Formula  Symmetry  System  Functional  Remark  Average volume per atom [Å³/atom]  experimental value
ZrSn2S4Se2  Cm  -  SCAN+rVV10  -  24  -
Sr2ZnTe2F2  P-4m2  +3.6% biaxial strain in the (100) plane  DFT-LDA  -  24  -
MgGeSb2O8  C2/m  -  r2SCAN+rVV10  -  12  -
α′-Ag3In  Pm-3m  -0.5% uniaxial strain along [111]  GGA-PBEsol  doubtful: the k-mesh, or the interpolation on it, may be too coarse  18  unstrained Ag3In (Pm-3m): volume 17.79 Å³/atom (diffraction)
Zn2GeO4  Imma  -  GGA-PBEsol  -  11  Zn2GeO4 (R-3): volume 13.41 Å³/atom (diffraction)
Zn2SeTe  R3m  +1% biaxial strain in the (0001) plane  Stillinger-Weber (force field)  -  26  -
Ag2Zn  I4/mmm  -1.2% biaxial strain in the (100) plane  HSE12s  -  17  -
KAs4O6Br  P6/mmm  -  GGA-PBEsol  -  18  volume 17.86 Å³/atom (diffraction)
Ti3Mo3IrCu  R3  -  r²SCAN  -  15  -
Ba2AuAs  R-3m  -  HSE  -  39  -
Rb2AcYTe4  P2/m  -  GGA-PBEsol  -  39  -
Sr2CaIn3Bi6  C2/m  -  SOGGA11  -  31  -
In3GaAlAs5  Cm  -  DFT-LDA  -  25  -
AlRhF6  R-3  -1.5% uniaxial strain along [1-100]  GGA-PBEsol  -  11  -
LaYMn2Rh2P4  C222  -  GGA-PBEsol  -  15  -
Ba2GaSi3  Pmm2  -  r²SCAN  -  26  -
A15 V3As  -  -  r²SCAN  -  13  -
AlCu3  Pmmm  -  PET-OMAD-S (machine-learned potential)  -  12  -
CaBiSbF8  Cm  -  PET-MAD-S 1.6+D3(BJ) (machine-learned potential)  -  15  -
RuAg  P4/mmm  -  DFT-LDA  -  15  -
Cs2LiInCl6  P-3m1  +0.75% uniaxial strain along [1-100]  HSE  -  30  unstrained Cs2LiInCl6 (R-3m): volume 28.02 Å³/atom (diffraction)
RhSn2  I4/mcm  +2% biaxial strain in the (001) plane  MACE-MPA-0 (machine-learned potential)  -  21  unstrained RhSn2 (I4/mcm): volume 19.25 Å³/atom (diffraction)
Sc2C3N6  R-3c  -  GGA-PBEsol  -  13  -
WPtCd  P4/nmm  -3% biaxial strain in the (001) plane  r²SCAN  -  16  -